Simulation summary

BeCd5Te6 (P3m1) was studied in LDA, where its hole effective mass m_h* harmonically averaged over directions equals 0.179 m_0.

Within MACE-MPA-0+D3(BJ) (machine-learned potential), Ba2YNbO6 (Fm-3m) (-0.5% uniaxial strain along [111]) is found to have an average volume per atom of 15 A^3/atom. As measured, unstrained Ba2YNbO6 (Fm-3m) has a volume of 14.99 Å³/atom (diffraction).

TaNbRuCo3 (R3m) (+0.8% biaxial strain in the (11-20) plane) was studied in PBEsol, where its D(E) averaged from about 0.2 eV below to about 0.2 eV above E_F equals 1.478 states/eV per atom, its spin polarisation of the electronic states near the Fermi level equals -1.52 %, its highest spin magnetic moment among all atomic sites equals 0.168 μ_B, its strain energy equals 2.060 meV per atom and its average in-plane stress (σ_xx + σ_yy)/2 (tensile > 0) equals 3.677 GPa.

Within r2SCAN, Pd₂Ni (I4/mmm) (spins alternating (101) planes) is found to have a net magnetic moment μ of 0.0 Bohr magnetons per atom.

Within MACE-MPA-0+D3(BJ) (machine-learned potential), C₄H₁₆Cl₆N₂Pt (Immm) (-2.4% uniaxial strain along [100]) is found to have an average volume per atom of 13 A^3/atom.

ScBi₃Sb₂Te₉ (P3m1) (+1% uniaxial strain along [11-20]) was studied in r2SCAN+D3(BJ), where its average volume per atom equals 34 A^3/atom.

Within AM05, V₆PdGa (Pm-3) (remark: doubtful: it includes the strain energy of another functional's geometry) is found to have an E_form of -0.2 eV per atom.

Within LDA, HfZr₂S₂Se₄ (P3m1) (remark: doubtful: the gap is so narrow that the bands may be inverted) is found to have an effective mass of electrons of 0.48 m_0.

tetragonal CHN (at 1 GPa) was studied in vdW-DF-cx, where its average volume per atom equals 12 A^3/atom.

Within AM05, Y₂PdCu₃Ga₄ (P-4m2) (remark: doubtful: it includes the strain energy of another functional's geometry) is found to have an E_form of -0.5 eV per atom.

LuRhIn₅ (P4/mmm) was studied in LDA+U+SOC, where its D(E) averaged from about 0.2 eV below to about 0.2 eV above E_F equals 0.325 states/eV per atom.

Within HSE06+D3(BJ), C₁₀H₂₂MgN₄O₁₆P₄ (P-1) (at 8 GPa) is found to have a calculated bandgap of 5.5 eV.

Mo3Rh4Ni (Cmm2) was studied in PBEsol, where its lowest zone-centre optic mode frequency (negative when imaginary) equals 99.93 cm^-1.

ordered LaNiSn₀.₅Si₀.₅N (P4mm) was studied in r2SCAN-L, where its calculated bandgap equals 0.0 eV.

Gd2MoO2 (I4/mmm) (+2% uniaxial strain along [001], other dimensions held) was studied in HSE06, where its net magnetic moment μ equals 3.6 Bohr magnetons per atom.

Within HSE06, AlGeTaO₆ (P4₂nm) is found to have a calculated bandgap of 3.7 eV.

Pt7Al (Fm-3m) was studied in MACE-MPA-0 (machine-learned potential), where its G_VRH equals 71.28 GPa, its E_Hill equals 195.3 GPa, its c11 equals 314.1 GPa, its c12 equals 219.4 GPa, its c44 equals 93.79 GPa and its ν_H equals 0.370.

Zr3NO (R-3) (+1.12% shear strain between [1-100] and [0001]) was studied in PBEsol, where its D(E) averaged from about 0.2 eV below to about 0.2 eV above E_F equals 0.492 states/eV per atom, its strain energy equals 0.615 meV per atom and its shear stress σ_s equals 1.250 GPa.

Within PBEsol, VMo₂S₄ (C2/m) (-1.2% uniaxial strain along [001]) is found to have a lattice parameter a of 12.60 Å, a lattice constant b of 3.152 Å, a unit cell dimension c of 5.887 Å, a mass per unit volume of 5.771 g/cm³, an average nearest-neighbor distance of 2.371 Å and a minimum first-shell distance around S of 2.366 Å.

CGeSi₃ (C2/m) was studied in MACE-MPA-0 (machine-learned potential), where its lowest zone-centre optic mode frequency (negative when imaginary) equals 92.82 cm^-1.

Na₂Li₂ZrS₂O₂ (C2/m) was studied in r2SCAN, where its E_form equals -2.0 eV per atom.

Within MS0, SrMg₂Ir₄Si₄ (I-42m) is found to have a D(E) averaged from about 0.4 eV below to about 0.4 eV above E_F of 0.386 states/eV per atom.

AgC2N3 (Pnma) (+3% biaxial strain in the (001) plane) was studied in HSE06, where its calculated minimum direct energy gap equals 5.184 eV.

PrRhNiGeSb (P4/nmm) (on the lattice of PrRhNiSnSb) was studied in PBEsol, where its average nearest-neighbor distance equals 2.673 Å and its ⟨d_NN⟩ (Ge site, 4-fold coordination) equals 2.444 Å.